Simulation summary

PET-OMat-S (machine-learned potential) predicts that Ga3AlN2P2 (space group Cmm2, no. 35) has a bulk modulus of 107 GPa.
Experiment gives HfN (Fm-3m) a bulk modulus of 306 GPa (rock salt, from single-crystal elastic constants). PET-OMat-S (machine-learned potential) predicts that rock-salt HfN (space group Fm-3m) has a bulk modulus of 255 GPa.
PBE+D3 predicts that Te3Se5 (space group Pm-3m, no. 221) has a bulk modulus of 66 GPa.
PET-OMat-S (machine-learned potential) predicts that YSc2InN4 (space group I-4m2) has a bulk modulus of 167 GPa.
PET-MAD-S 1.6+D3(BJ) (machine-learned potential) predicts that Cd4Zn2TeS5 (space group C2, no. 5) has a bulk modulus of 61 GPa.
PET-OMat-S (machine-learned potential) gives Cs7K5In2As6 (space group Pm, no. 6) a bulk modulus of 9 GPa.
SevenNet-l3i5+D3(BJ) (machine-learned potential) gives Ga3SeS2 (space group C2/m) a bulk modulus of 38 GPa.
PBE gives Sr4AlTaO8 (space group C2/m, no. 12) a bulk modulus of 122 GPa.
PET-OMAD-S+D3(BJ) (machine-learned potential) predicts that SnGe3S7Se (space group P3m1, no. 156) has a bulk modulus of 48 GPa.
Measurements on PbTe (Fm-3m) find a bulk modulus of 45.6 GPa (rock salt, 0 K, ultrasonic wave velocity in single crystal). LDA predicts that rock salt PbTe (space group Fm-3m, no. 225) has a bulk modulus of 49 GPa.
PBEsol predicts that Li2Ag2Cl3Br (space group R3m) has a bulk modulus of 41 GPa.
MACE-MPA-0 (machine-learned potential) gives TaNbN (space group P31m) a bulk modulus of 279 GPa.
MACE-MPA-0+D3(BJ) (machine-learned potential) gives HfZrGe2O8 (space group I-4, no. 82) a bulk modulus of 220 GPa.
PET-MAD-S 1.6 (machine-learned potential) predicts that Na2TaVO6 (space group R3) has a bulk modulus of 119 GPa.
PET-OMat-S (machine-learned potential) predicts that Si3Ge5 (space group P-43m, no. 215) has a bulk modulus of 69 GPa.
PBEsol predicts that La3Ac (space group Pm-3m, no. 221) has a bulk modulus of 26 GPa.
LDA gives SnSb2Se2Te2 (space group R3m, no. 160) a bulk modulus of 44 GPa.
PBE predicts that Ga2AlPAs2 (space group Imm2) has a bulk modulus of 68 GPa.
PET-OMAD-S (machine-learned potential) predicts that K2Na3Cl5 (space group I4/mmm, no. 139) has a bulk modulus of 21 GPa.
PET-OMat-S (machine-learned potential) gives Ni3Pt5GeSi7 (space group Pm, no. 6) a bulk modulus of 166 GPa.
MACE-MPA-0 (machine-learned potential) gives In2CuIrSn2 (space group R-3m) a bulk modulus of 66 GPa.
PBEsol predicts that AgCuAl (space group P3m1, no. 156) has a bulk modulus of 120 GPa.
In experiments on LiNbO3 (R3c), the bulk modulus is 117.38 GPa (trigonal, single crystal, 298 K, Hill average of single-crystal constants, adiabatic, ultrasonic pulse). MACE-MPA-0+D3(BJ) (machine-learned potential) gives ferroelectric LiNbO3 (space group R3c) a bulk modulus of 103 GPa.
MACE-MPA-0 (machine-learned potential) gives Sn2SiGeO8 (space group Immm, no. 71) a bulk modulus of 204 GPa.
rev-vdW-DF2 predicts that MgAl (space group R-3m, no. 166) has a bulk modulus of 47 GPa.
PET-OMat-S (machine-learned potential) gives PdAl2O4 (space group Fd-3m) a bulk modulus of 183 GPa.
PBE predicts that Be3ZnSTe2Se (space group Cm, no. 8) has a bulk modulus of 63 GPa.
PET-OMAD-S (machine-learned potential) gives ScAl3N4 (space group Pm-3m, no. 221) a bulk modulus of 249 GPa.
In the lab, PbZr0.5Ti0.5O3 (alloy) shows a bulk modulus of 76 GPa (ceramic, sample possibly porous). MACE-MPA-0 (machine-learned potential) predicts that Pb2ZrTiO6 (space group Pmm2, no. 25) (remark: doubtful: the cell is unstable against strain in DFT) has a bulk modulus of 64 GPa.
EAM (force field) predicts that Pt2NiCu9 (space group P4/mmm, no. 123) has a bulk modulus of 152 GPa.
SevenNet-0 (machine-learned potential) gives Y2Al2GeSi (space group Amm2) a bulk modulus of 80 GPa.
PET-MAD-S 1.6+D3(BJ) (machine-learned potential) gives Rb4PbCl6 (space group R-3c, no. 167) a bulk modulus of 17 GPa.